Calculated properties

crystal  symmetry  case  method  remark  result  observed
CaCuF6Fe  P-31c  -  PBE+U  -  formation enthalpy -2.84 eV/atom  -
Al2C4Ti3W3  P3m1  on the lattice of Zr3W3Al2C4  vdW-DF-cx  -  density of states N(E) averaged over approximately E_F ± 0.4 eV 0.467 states/eV per atom  -
Ga5N6Sc  P3m1  -  DFT-r2SCAN  -  atomic volume 12.1 Å³/atom  -
AlGaInP3  P3m1  -  MACE-MPA-0 (machine-learned potential)  -  c44 32.21 GPa; Poisson's ratio from the Hill-averaged bulk and shear moduli 0.296; hardness (Vickers, empirical estimate) 5.755 GPa; speed of sound (longitudinal, polycrystalline) 5.952 km s⁻¹; transverse wave speed c_T in a polycrystalline solid 3.204 km s⁻¹; Debye temperature derived from elastic moduli 376.1 K  -
TiV3O6  R3  -  HSEsol  -  highest spin magnetic moment among all atomic sites 1.762 Bohr magnetons  -
ordered In0.4Ga0.2Al0.4P  Cm  +0.75% biaxial strain in the (100) plane  GLLB-SC  -  calculated lowest direct bandgap 2.876 eV  -
Hf3TiAl2C2  P3m1  +0.75% biaxial strain in the (10-10) plane  DFT-r2SCAN  -  density of states N(E) averaged over approximately E_F ± 0.2 eV 0.302 states/eV per atom; strain energy E_s 1.844 meV per atom; average in-plane stress (σ_xx + σ_yy)/2 (tensile > 0) 2.446 GPa  -
CoFeNi2  Pmmm  -  DFT-PBEsol  -  atomic volume 10.6 Å³/atom  -
cadmium chloride  R-3m  +4.5% shear strain between [1-100] and [0001]  DFT-r2SCAN  -  calculated energy band gap 3.86 eV  unstrained CdCl2 (R-3m): band gap = 6.4 eV (single crystal, near-normal-incidence reflectance)
N8PbSi5  Pm  -  DFT-PBE  -  calculated energy band gap 1.53 eV  -
InZn  Pmma  on the lattice of MgZn  CHGNet 0.3.0 (machine-learned potential)  -  lowest optical phonon frequency at Γ (imaginary shown as negative) -36.25 cm⁻¹  -
ordered AlP0.25As0.75  Amm2  -  DFT-HSE06  -  calculated lowest direct bandgap 2.174 eV  -
Li2PbO2  C2/c  -  SevenNet-l3i5 (machine-learned potential)  doubtful: it relaxed to a cell whose proportions differ from the given one's by over 8%  formation enthalpy -1.43 eV/atom  -
Bi2TiScO6  Amm2  -  MACE-MPA-0 (machine-learned potential)  doubtful: it relaxed to a cell whose proportions differ from the given one's by over 8%; without LO-TO splitting  top zone-centre optical mode 596 cm⁻¹  -
ScCu2InO4  P-3m1  -  GW (G0W0 from PBE)  -  calculated energy band gap 1.78 eV  -
Ge2Hf5Si6W3  Pmm2  -1.2% uniaxial strain along [010]  PET-OMAD-S (machine-learned potential)  -  atomic volume 16.5 Å³/atom  -
ordered Zr0.75Ti0.25Se2  Amm2  -  DFT-PBEsol  doubtful: it includes the strain energy of another functional's geometry  formation enthalpy -1.13 eV/atom  -
LuNbSe4  -  isolated sheet, +1.5% uniaxial strain in its plane, at right angles to a shortest lattice vector, other dimensions held  DFT-PBEsol  -  work function 5.71 eV  -
W4TaN5  I4/m  at 3 GPa  PET-OMat-S (machine-learned potential)  -  atomic volume 10.5 Å³/atom  -
rhombohedral KIO3  R3m  started as R3m  PBEsol+D3(BJ)  -  atomic volume 16.2 Å³/atom  KIO3 (P1): volume = 17.78 Å³/atom (diffraction)
B2MoRuW  Cmmm  -  SevenNet-l3i5 (machine-learned potential)  without LO-TO splitting  top zone-centre optical mode 657 cm⁻¹  -
cesium hexabromostannate  Fm-3m  on the lattice of Cs2SnI6  DFT-PBEsol  -  calculated energy band gap 1.73 eV  -
Al4CuRu  Cmmm  +2% biaxial strain in the (100) plane, other dimensions held  DFT (LDA)  doubtful  strain energy E_s 10.63 meV per atom  -
InN4Sc2Y  P2/m  +2.25% biaxial strain in the (001) plane  LAK  -  calculated lowest direct bandgap 1.377 eV  -